First-principles data

ClNa, film with its surfaces parallel to the (001) planes, ca. 14 Å thick, outermost sodium exchanged for silver / DFT (LDA) / calculated lowest direct band-gap energy E_dir 3.033 eV
CdClS₂Sb (001) in Pnma, 6.4 Å thick layer / DFT-HSE06 / calculated lowest direct band-gap energy E_dir 2.030 eV
PbFCl-type BaFI (100), 9.2 Å thick layer / HSE06@PBE / calculated lowest direct band-gap energy E_dir 4.587 eV
zinc-blende GeSi (110), H-passivated thin film, t = 4.0 Å / optB86b-vdW / calculated lowest direct band-gap energy E_dir 2.178 eV
GeSb₂Se₄ in R3m, two-dimensional crystal, layer number N = 1 / DFT (LDA) (remark: doubtful: the gap is so narrow that the bands may be crossed or inverted) / calculated lowest direct band-gap energy E_dir 0.377 eV
Al3Sb2P in Cmc21, (100) surface, 12.5 Å film / DFT-HSE06 / calculated lowest direct band-gap energy E_dir 1.931 eV
HLiO in P4/nmm / GLLB-SC / calculated lowest direct band-gap energy E_dir 8.175 eV
vacancy-ordered double perovskite Cs₂I₆Sn / PBE+D3 / calculated lowest direct band-gap energy E_dir 0.256 eV
alpha-quartz GeO₂ (0001), 5.7 Å thick layer / PBE0@PBE / calculated lowest direct band-gap energy E_dir 4.779 eV; vs expt.: bulk GeO2 (hexagonal, quartz type, P3121): band gap = 6.6 eV
SnS2 in I-42d, (110) surface, 10.8 Å film / PBE0@PBE / calculated lowest direct band-gap energy E_dir 3.282 eV; vs expt.: bulk SnS2 (P-3m1): smallest direct gap = 2.88 eV (optical measurement)
O₅Ta₂ (010) in Cmmm, 19.5 Å thick layer / DFT-r2SCAN / calculated lowest direct band-gap energy E_dir 2.382 eV; vs expt.: bulk O5Ta2 (Amm2): band gap = 4.0 eV (powder, diffuse reflectance)
FeOCl-type INZr, two-dimensional crystal, layer number N = 1 / PBE0@PBE / calculated lowest direct band-gap energy E_dir 3.251 eV